Computed values

[DFT-HSE06] Cd5TeS4 (I-4m2), (100) surface, ending in Cd5TeS4 over Cd5TeS4, from the bulk band edges: conduction band minimum below the vacuum level = 4.5 eV
[DFT-HSE06] trigonal strontium magnesium tantalate (P-3m1), (10-10) surface, terminated by half a layer of SrMgO over 2 O, from the bulk band edges: conduction band minimum below the vacuum level = 1.0 eV
[DFT-HSE06] cubic Na3PSe4 (I-43m), (110) surface, ending in half a plane of Na over Se, from the bulk band edges: conduction band minimum below the vacuum level = 2.6 eV
[r2SCAN+rVV10] tetragonal BeCd3Te4 (I-42m), (110) surface, terminated by Te over 2 Cd, from the bulk band edges: conduction band minimum below the vacuum level = 3.8 eV
[r2SCAN+rVV10] orthorhombic molybdenum(IV) telluride (Cmce), (001) surface, terminated by Te over Mo, pattern: 2 of 2 that end so, from the bulk band edges: conduction band minimum below the vacuum level = 4.0 eV [experiment: MoTe2 (P63/mmc): electron affinity 4.14 eV (film, 5.6 nm, UPS valence edge combined with the Tauc gap)]
[r2SCAN+rVV10] triclinic Nd2(C2O4)3·6H2O (P-1), (1-10) surface, terminated by H over half a layer of O2H2, H, H, half a layer of O, H, half a layer of O, NdOH (out of NdO2H2), O and CO2, from the bulk band edges (remark: 4f levels left out): conduction band minimum below the vacuum level = 2.4 eV
[DFT-HSE06] orthorhombic Sr2GeSe2S2 (Ama2), (100) surface, terminated by half a layer of Sr over Se, from the bulk band edges: conduction band minimum below the vacuum level = 2.1 eV
[DFT-HSE06] orthorhombic Ba3P2O (Pbam), (110) surface, terminated by Ba over Ba and P, from the bulk band edges: conduction band minimum below the vacuum level = 0.9 eV
[DFT-HSE06] tetragonal BiCa4SbO (I4mm), (101) surface, terminated by CaO over Ca, from the bulk band edges: conduction band minimum below the vacuum level = 1.0 eV
[DFT-HSE06] orthorhombic InBi3S6 (Cmc21), (110) surface, terminated by S over Bi, from the bulk band edges: conduction band minimum below the vacuum level = 4.3 eV
[r2SCAN+U] triclinic SnVO5P (P-1), (001) surface, terminated by SnO over O, from the bulk band edges: conduction band minimum below the vacuum level = 3.7 eV
[r2SCAN+rVV10] trigonal Mg2BaP2 (P-3m1), (10-11) surface, terminated by Mg over P, from the bulk band edges: conduction band minimum below the vacuum level = 2.3 eV
[DFT-HSE06] tetragonal Cd4Te2SeS (I-42m), (110) surface, terminated by Cd2SeS over Cd2Te2, from the bulk band edges: conduction band minimum below the vacuum level = 4.5 eV
[DFT-r2SCAN] monoclinic K4P2S6·4H2O (P21/c), (011) surface, terminated by H over O, from the bulk band edges: conduction band minimum below the vacuum level = 1.1 eV
[r2SCAN+rVV10] vacancy-ordered double perovskite cesium hexabromotellurate(IV) (Fm-3m), (111) surface, terminated by CsBr3 over Te, from the bulk band edges: conduction band minimum below the vacuum level = 4.0 eV
[DFT-HSE06] LiLa2IrO6 (P21/c), (001) surface, ending in La2O2 over 2 O, from the bulk band edges: conduction band minimum below the vacuum level = 2.6 eV
[DFT-r2SCAN] orthorhombic Sc2Ba2O5 (Pbam), (110) surface, terminated by O over BaSc, from the bulk band edges: conduction band minimum below the vacuum level = 1.3 eV
[DFT-r2SCAN] monoclinic Gd2GeO5 (P21/c), (100) surface, terminated by 2 O over Gd, from the bulk band edges: conduction band minimum below the vacuum level = 1.7 eV
[DFT-HSE06] RbNaTiO3 (C2/c), (010) surface, ending in Rb over O, from the bulk band edges: conduction band minimum below the vacuum level = -0.3 eV
[DFT-HSE06] trigonal ZnMgSe2 (P3m1), (10-12) surface, terminated by half a layer of Mg over Se, from the bulk band edges: conduction band minimum below the vacuum level = 4.0 eV
[DFT-r2SCAN] orthorhombic BeZnS2 (Pna21), (110) surface, terminated by Zn over S, from the bulk band edges: conduction band minimum below the vacuum level = 2.4 eV
[DFT-HSE06] Ba4Zr3TiO12 (I4mm), (110) surface, ending in half a plane of O over Ba2ZrTiO2, from the bulk band edges: conduction band minimum below the vacuum level = 2.6 eV
[DFT-HSE06] monoclinic V3Ga2MgO8 (C2/m), (100) surface, terminated by Ga over MgVO4, from the bulk band edges: conduction band minimum below the vacuum level = 3.3 eV
[DFT-HSE06] orthorhombic Al4InSb5 (Imm2), (110) surface, terminated by half a layer of In over Sb, from the bulk band edges: conduction band minimum below the vacuum level = 3.4 eV